First-principles data

At the DFT-PBEsol level, Hf4VCN4 in I4mm, tetragonal shows an average volume per atom of 11 Å³/atom.
According to DFT (r2SCAN), stannite CZSiS in I-42m, tetragonal (biaxial ε_∥ = +1.6%, (110) plane) has an average volume per atom of 18 Å³/atom. In experiments on unstrained Cu2ZnSiS4 (Pmn21), the volume is 18.26 Å³/atom (296 K, diffraction).
At the WC level, KBi2NbO6 in R3, rhombohedral shows an average volume per atom of 16 Å³/atom.
At the MACE-MPA-0 (machine-learned potential) level, Pd8Al in I4/mmm, tetragonal (P = 6 GPa) shows an average volume per atom of 15 Å³/atom.